First-principles data

RPBE predicts that sulvanite-type Cu<sub>3</sub>NbS<sub>4</sub> has a calculated minimum vertical gap between the valence and conduction bands of 2.03 eV.
PET-OMATPES (a learned potential that was trained on r2SCAN), at its own relaxed structure and not DFT's predicts that FeB-type YPt (Pnma) has a formation energy per atom of -1.37 eV atom⁻¹. In experiments on YPt (Pnma), the formation enthalpy is -208 kJ/mol, or -1.078 eV/atom (powder, direct synthesis calorimetry at 1473 K).
rVV10 predicts that tetragonal ZnF<sub>2</sub> has a formation energy per atom of -2.43 eV atom⁻¹. Measurements on it find a formation enthalpy of -764.9 kJ/mol (298 K).
r²SCAN gives CoP<sub>3</sub> (Im-3) an average volume per atom of 14.3 Å^3/atom. In experiments on it, the volume is 14.33 Å³/atom (diffraction).
HSE06 predicts that lacunar spinel GaNb<sub>4</sub>S<sub>8</sub> has a formation energy per atom of -1.15 eV atom⁻¹.
r2SCANh predicts that Zn<sub>3</sub>P<sub>2</sub>S<sub>8</sub> (P-4n2) has an average volume per atom of 21.5 Å^3/atom. When it is measured, the volume is 21.31 Å³/atom (diffraction).
r2SCAN, corrected for spin-orbit coupling predicts that Tl<sub>4</sub>PbTe<sub>3</sub> (I4/mcm) has a calculated minimum vertical gap between the valence and conduction bands of 0.08 eV. Measurements on it find a band gap of 0.19 eV (tetragonal, single crystal, ellipsometry / UV-vis diffuse reflectance).
B3LYP gives chalcopyrite AgGaS2 (I-42d) an average volume per atom of 22.9 Å^3/atom. In the lab, it shows a volume of 21.15 Å³/atom (diffraction).
revPBE+D3 gives Ta (Im-3m) an average volume per atom of 17.6 Å^3/atom. Measurements on Ta (Im-3m) find a volume of 18.01 Å³/atom (diffraction).
HSEsol predicts that YPtSb (F-43m) has a formation energy per atom of -1.45 eV atom⁻¹.
BLYP predicts that kyawthuite (BiSbO<sub>4</sub>) (C2/c) (remark: without LO-TO splitting) has a top zone-centre optical mode of 678 1/cm. When it is measured, the highest zone-centre phonon is 783 cm⁻¹ (powder, Raman).
RPA gives C40 CrSi<sub>2</sub> (structure relaxed at the r²SCAN level) a cohesion energy of 4.45 eV atom⁻¹.